Simulation summary

Task: estimate the HSE06+D3 result for tetragonal bismuth oxide iodide (P4/nmm, No. 129).
Answer: calculated minimum direct energy gap 2.60 eV, volumetric mass density 8.40 g/cm^3 and formation energy with respect to competing phases -55 meV per atom
In the lab, BiOI (P4/nmm) shows a smallest direct gap of 1.94 eV (298 K, optical absorption) and a density of 7.922 g/cm³ (tetragonal, 298 K).

Task: estimate the HSE06 result for Ba$_2$RhTaO$_6$ (P4/mmm, No. 123).
Answer: calculated minimum direct energy gap 2.02 eV

Task: estimate the HSE06 result for Nd$_2$P$_2$SeS (P$\bar{1}$, No. 2) (remark: 4f levels left out).
Answer: calculated minimum direct energy gap 1.27 eV

Q: What does HSE06 give for rock-salt thallium(I) iodide?
A: The calculated minimum direct energy gap is 2.75 eV and the calculated band-gap energy (incl. SOC) is 2.37 eV.
Measurements on TlI (Cmcm) find a band gap of 2.87 eV (single crystal, 2 K, polarised reflectance).

Q: What does HSE06 give for CsBS$_2$ (P$\bar{6}$m2, No. 187)?
A: The calculated minimum direct energy gap is 2.97 eV.

Q: What does r²SCAN give for Na$_2$ErCl$_4$F (Immm, No. 71) (remark: 4f levels left out)?
A: The calculated minimum direct energy gap is 5.88 eV.

Task: estimate the HSE06 result for Ba$_2$CeO$_4$ (Pbam, No. 55).
Answer: calculated minimum direct energy gap 4.26 eV

Q: What does HSE06+D3 give for W$_2$Se$_2$IBr (P$\bar{4}$m2, No. 115)?
A: The calculated minimum direct energy gap is 1.86 eV, the volumetric mass density is 9.31 g/cm^3 and the formation energy with respect to competing phases is 52 meV per atom.

Q: What does r²SCAN give for chalcopyrite BeCN2 (I-42d)?
A: The calculated minimum direct energy gap is 4.36 eV.

Q: What does HSE06 give for TlNbO$_4$ (P2/c, No. 13)?
A: The calculated minimum direct energy gap is 3.68 eV.

Task: estimate the HSE06 result for BaLaMnH$_6$ (F$\bar{4}$3m, No. 216).
Answer: calculated minimum direct energy gap 2.06 eV

Q: What does HSE06 give for calcium hexafluoroplatinate (R$\bar{3}$, No. 148)?
A: The calculated minimum direct energy gap is 4.99 eV.

Q: What does r²SCAN give for Ruddlesden-Popper K$_3$Zn$_2$F$_7$?
A: The calculated minimum direct energy gap is 6.32 eV.

Q: What does HSE06 give for sulvanite-type copper tantalum sulfide?
A: The calculated minimum direct energy gap is 3.44 eV.

Task: estimate the BEEF-vdW result for Li$_2$ZrTe$_3$ (C2/m, No. 12).
Answer: calculated minimum direct energy gap 0.53 eV

Task: estimate the HSE06 result for LiAgF$_6$ (P$\bar{3}$1c, No. 163).
Answer: calculated minimum direct energy gap 3.61 eV

Q: What does HSE06 give for Na$_2$PdAs$_2$ (Cmcm, No. 63)?
A: The calculated minimum direct energy gap is 1.08 eV.

Task: estimate the HSE06 result for La$_2$ZnO$_3$S (R3m, No. 160).
Answer: calculated minimum direct energy gap 4.24 eV

Q: What does HSE06+D3 give for CaSc2Se4 (R-3m)?
A: The calculated minimum direct energy gap is 2.98 eV, the volumetric mass density is 4.53 g/cm^3 and the formation energy with respect to competing phases is 74 meV per atom.

Task: estimate the HSE06 result for HfGeS$_4$ (C2/m, No. 12).
Answer: calculated minimum direct energy gap 2.08 eV

Q: What does HSE06 give for CdF2 (P-3m1)?
A: The calculated minimum direct energy gap is 5.33 eV.
In the lab, CdF2 (Fm-3m) shows a smallest direct gap of 8.7 eV.

Q: What does HSE06 give for Cs2PtH6 (Fm-3m)?
A: The calculated minimum direct energy gap is 4.89 eV.

Task: estimate the HSE06 result for Th$_3$N$_2$S$_2$F$_2$ (I$\bar{4}$m2, No. 119).
Answer: calculated minimum direct energy gap 2.27 eV

Q: What does HSE06 give for TlCuZrSe$_3$ (Cmcm, No. 63)?
A: The calculated minimum direct energy gap is 1.09 eV.

Task: estimate the HSE06 result for perovskite calcium tin oxide.
Answer: calculated minimum direct energy gap 4.29 eV

Q: What does HSE06 give for CaPbGe$_2$Cl$_{14}$ (P$\bar{3}$1c, No. 163)?
A: The calculated minimum direct energy gap is 3.05 eV.

Task: estimate the HSE06 result for Pt2TeSeS2 (Pmc21, No. 26).
Answer: calculated minimum direct energy gap 1.13 eV

Q: What does r²SCAN give for aluminium tantalate (C2/m, No. 12)?
A: The calculated minimum direct energy gap is 4.95 eV.

Task: estimate the HSE06+D3 result for Ga$_2$TeSe$_2$ (I4$_1$md, No. 109).
Answer: calculated minimum direct energy gap 2.62 eV, volumetric mass density 5.21 g/cm^3 and formation energy with respect to competing phases 5 meV per atom

Task: estimate the HSE06 result for Hg2InTaO6 (R-3).
Answer: calculated minimum direct energy gap 2.57 eV

Q: What does HSE06+D3 give for LuOAt (C2/m, No. 12)?
A: The calculated minimum direct energy gap is 3.32 eV, the volumetric mass density is 9.00 g/cm^3 and the formation energy with respect to competing phases is 12 meV per atom.

Q: What does r²SCAN give for Ba2Ag10S7 (P1)?
A: The calculated minimum direct energy gap is 0.73 eV.